Computed values

Q: What does HSE06 give for stannite CuZn2GaSe4 in I-42m?
A: The cell volume per atom is 22.7 A^3/atom.

When CuFeO2 (R-3m) is measured, the volume is 11.41 Å³/atom (diffraction).
Q: What does r2SCANh give for delafossite CuFeO2 in R-3m?
A: The cell volume per atom is 11.3 A^3/atom.

Q: What does vdW-DF3-opt2 give for Sc2I3 in C2/m?
A: The cell volume per atom is 33.5 A^3/atom.

Task: estimate the r2SCAN+rVV10 result for triclinic Pd4Cu5Al in P-1.
Answer: cell volume per atom 12.9 A^3/atom

Task: estimate the r2SCAN+rVV10 result for PdIn2 in Fm-3m.
Answer: cell volume per atom 21.5 A^3/atom

Q: What does r2SCANh give for monoclinic Y4Bi8Ta3PO28 in P2/m?
A: The cell volume per atom is 13.6 A^3/atom.

Q: What does r2SCAN give for Na3GaS3 in P21/c?
A: The cell volume per atom is 22.4 A^3/atom.

Q: What does r2SCAN give for cubic Zr4Re2N in Fd-3m?
A: The cell volume per atom is 17.1 A^3/atom.

Q: What does r2SCAN+U+rVV10 give for monoclinic double perovskite Lu2NiMnO6?
A: The cell volume per atom is 10.4 A^3/atom.

Q: What does r2SCAN+rVV10 give for tetragonal Nd5AlSe4 in I4/m?
A: The cell volume per atom is 27.2 A^3/atom.

Task: estimate the r2SCAN result for half-Heusler ZrIrAs in F-43m.
Answer: cell volume per atom 19.1 A^3/atom

Measurements on PbO (Pbcm) find a volume of 19.22 Å³/atom (diffraction).
Q: What does r2SCAN+rVV10 give for β-PbO in Pbcm?
A: The cell volume per atom is 19.2 A^3/atom.

Q: What does r2SCAN give for orthorhombic Ba7In3O2 in Cmmm?
A: The cell volume per atom is 33.5 A^3/atom.

Q: What does r2SCAN give for Mn6Ga2N in Fm-3m?
A: The cell volume per atom is 13.2 A^3/atom.

Q: What does r2SCAN give for HfZnAl in Imma?
A: The cell volume per atom is 16.5 A^3/atom.

Q: What does r2SCAN give for monoclinic Ca2CoIrO6 in P21/c?
A: The cell volume per atom is 11.2 A^3/atom.

Task: estimate the r2SCAN+U result for rhombohedral CsNiAsO4 in R-3.
Answer: cell volume per atom 16.5 A^3/atom

Q: What does r2SCAN+rVV10 give for tetragonal LiZn2GaS4 in I-42m?
A: The cell volume per atom is 19.4 A^3/atom.

Task: estimate the r2SCAN result for GdOCl in P4/nmm.
Answer: cell volume per atom 17.4 A^3/atom

Task: estimate the r2SCAN+rVV10 result for orthorhombic K4Sn3Se8 in Ccce.
Answer: cell volume per atom 30.9 A^3/atom

Task: estimate the r2SCAN result for orthorhombic Ba4(CN2)N2 in Pnma.
Answer: cell volume per atom 22.0 A^3/atom

Q: What does r2SCAN give for tetragonal Hf2Sn in I4/mcm?
A: The cell volume per atom is 22.1 A^3/atom.

Q: What does r2SCAN give for monoclinic LaP5 in P21/m?
A: The cell volume per atom is 21.8 A^3/atom.

Task: estimate the r2SCAN+U result for Cu7Mn11O24 in P1.
Answer: cell volume per atom 10.4 A^3/atom